DFT results

Ba2Zn3CdO6 (space group C2, #5) was studied in r2SCAN meta-GGA, where its theoretical minimum direct energy gap equals 1.703 eV.
Within MS-PBEl, BaCa2P2 (space group P-3m1, #164) is found to have a theoretical minimum direct energy gap of 1.908 eV.
Within HSEsol, Sc2ZnSnN4 (space group Pm, #6) is found to have a theoretical minimum direct energy gap of 2.055 eV.
γ-tellurium dioxide (+3% [010]/[001] shear strain) was studied in HISS, where its theoretical minimum direct energy gap equals 5.093 eV. In the lab, unstrained TeO2 (alpha-TeO2 (paratellurite), P41212) shows a smallest direct gap of 3.79 eV (powder, diffuse reflectance spectroscopy).
Within DFT (PBEsol), SiGeO4 (space group Cc, #9) ((001) plane strained biaxially by +1.6%, remaining dimensions unchanged) is found to have a theoretical minimum direct energy gap of 4.580 eV.
Cs4Na2PAs (space group P-6m2) was studied in r²SCANh, where its theoretical minimum direct energy gap equals 1.138 eV.
Within HSE06 hybrid DFT, GeO (germanium monoxide) (space group Pmn21, #31) is found to have a theoretical minimum direct energy gap of 2.799 eV.
Ag2CdSnS4 (space group I-42m, #121) was studied in B1WC, where its theoretical minimum direct energy gap equals 1.203 eV.
MgLu2GeO6 (space group R3, #146) (using the MgIn2GeO6 cell parameters) was studied in r2SCAN meta-GGA, where its theoretical minimum direct energy gap equals 5.071 eV.
tI16-B2CO (5 GPa) was studied in GLLB-SC, where its theoretical minimum direct energy gap equals 5.618 eV.
Within r²SCANh, Al3B2P5 (space group Imm2, #44) is found to have a theoretical minimum direct energy gap of 1.411 eV.
ZrS2 (zirconium disulfide) (space group R-3m, #166) was studied in r²SCAN+D3(BJ), where its theoretical minimum direct energy gap equals 1.831 eV.
Within optB88-vdW, K2LiIrCl6 (space group I4/m) (on the lattice of Rb2LiIrCl6) is found to have a theoretical minimum direct energy gap of 1.586 eV.
Within HSE06+D3(BJ), ZrSn3SSe7 (space group P3m1, #156) is found to have a theoretical minimum direct energy gap of 1.475 eV and a directionally averaged hole effective mass (harmonic mean) of 0.408 mₑ.
RbNa2Sc3Te6 (space group Cm, #8) was studied in HSE12, where its theoretical minimum direct energy gap equals 2.409 eV, its directionally averaged hole effective mass (harmonic mean) equals 0.324 mₑ, its polycrystalline shear modulus in the Voigt-Reuss-Hill approximation equals 16.72 GPa, its E_VRH equals 43.01 GPa, its VRH Poisson's ratio equals 0.286 and its speed of sound (longitudinal, polycrystalline) equals 3.494 km/s.
Within r2SCAN meta-GGA, BeHgCdTe3 (space group Imm2, #44) (using the BeHgZnTe3 cell parameters) is found to have a theoretical minimum direct energy gap of 1.223 eV.
CdPSeTe2 (space group C2/m) was studied in HSE06+D3, where its theoretical minimum direct energy gap equals 1.628 eV.
Within DD-RSH-CAM+SOC, Ca4N2ClI (space group R-3m, #166) (ε_biax = +1.2% in the (11-20) plane) is found to have a theoretical minimum direct energy gap of 3.644 eV.
Within MS0, Ca2AlTaO6 (space group R-3, #148) is found to have a theoretical minimum direct energy gap of 4.570 eV.
Within evGW0@PBEsol, NaYF4 (sodium yttrium fluoride) (space group P4/mmm, #123) is found to have a theoretical minimum direct energy gap of 11.23 eV.
LaPbSbO6 (space group P312) was studied in HSE06 hybrid DFT, where its theoretical minimum direct energy gap equals 3.806 eV.
Hg4CdS5 (space group R3m) (on the lattice of Hg4ZnS5) was studied in HSE06 hybrid DFT, where its theoretical minimum direct energy gap equals 0.692 eV.
ZnPbHg2SeTe3 (space group Pmm2, #25) was studied in SCAN (remark: doubtful: the gap is so narrow that the bands may be crossed or inverted), where its theoretical minimum direct energy gap equals 0.454 eV.
SrCaF4 (space group Cmmm, #65) was studied in evGW@r²SCAN, where its theoretical minimum direct energy gap equals 11.55 eV.